- Ge2Si5C5 (Cm), +1.12% shear strain between [010] and [100]: GFN1-xTB (tight binding) near-Fermi-level density of states (DOS, window half-width ≈ 0.4 eV) 0.168 states/eV per atom
- Si11C (Cm), +3% shear strain between [010] and [001]: DFT (PBEsol) near-Fermi-level density of states (DOS, window half-width ≈ 0.4 eV) 0.094 states/eV per atom, strain energy per atom 2.986 meV atom⁻¹, shear stress component 1.740 GPa
- rock-salt HfN: r2SCAN+rVV10 near-Fermi-level density of states (DOS, window half-width ≈ 0.4 eV) 0.277 states/eV per atom
- Nb3AsP2 (Cm), Cm order with 42% unlike pairs: DFT-LDA near-Fermi-level density of states (DOS, window half-width ≈ 0.4 eV) 0.294 states/eV per atom
- PdNi6Cu2Sn3 (P-3m1), at 1.5 GPa: DFT (r2SCAN) near-Fermi-level density of states (DOS, window half-width ≈ 0.4 eV) 0.536 states/eV per atom
- Sc5RuN6 (P-3m1): DFT (PBE) near-Fermi-level density of states (DOS, window half-width ≈ 0.4 eV) 0.292 states/eV per atom
- AgF2, 2D slab: DFT (r2SCAN) near-Fermi-level density of states (DOS, window half-width ≈ 0.4 eV) 0.637 states/eV per atom
- TiReS3Se (P3m1), -3% biaxial strain in the (0001) plane: PBE+D3(BJ) (remark: doubtful) near-Fermi-level density of states (DOS, window half-width ≈ 0.4 eV) 0.622 states/eV per atom, spin polarization P close to the Fermi level 4.72 %
- ZrMn6Al3As3 (P-6m2), +3% biaxial strain in the (0001) plane: DFT (PBE) near-Fermi-level density of states (DOS, window half-width ≈ 0.4 eV) 0.532 states/eV per atom, spin polarization P close to the Fermi level -3.67 %, maximum spin magnetic moment on a single atom 2.106 μ_B
- RuCu9Al2 (P-3m1): r2SCAN+rVV10 near-Fermi-level density of states (DOS, window half-width ≈ 0.4 eV) 0.456 states/eV per atom
- Au3Al2GaSe6 (Cm): DFT (PBE) near-Fermi-level density of states (DOS, window half-width ≈ 0.4 eV) 0.265 states/eV per atom
- NbW2MoS8 (P3m1), -3% biaxial strain in the (0001) plane, other dimensions held: GFN1-xTB (tight binding) near-Fermi-level density of states (DOS, window half-width ≈ 0.4 eV) 0.256 states/eV per atom, strain energy per atom 20.49 meV atom⁻¹, average in-plane stress (tensile positive) -6.966 GPa
- PtBiSb (R3): DFT (PBE) near-Fermi-level density of states (DOS, window half-width ≈ 0.4 eV) 0.288 states/eV per atom
- KCoF3 (P4/mmm): DFT (PBEsol) near-Fermi-level density of states (DOS, window half-width ≈ 0.4 eV) 0.691 states/eV per atom, maximum spin magnetic moment on a single atom 2.633 μ_B; vs experimental value: ordered moment = 3.33 μB (powder, for Co, neutron diffraction)
- AuGaSe2 (P-6m2): PBE+D3 near-Fermi-level density of states (DOS, window half-width ≈ 0.4 eV) 0.619 states/eV per atom
- ZrTiV2Co4Si4 (Pm), +2% biaxial strain in the (001) plane: DFT (PBEsol) near-Fermi-level density of states (DOS, window half-width ≈ 0.4 eV) 0.843 states/eV per atom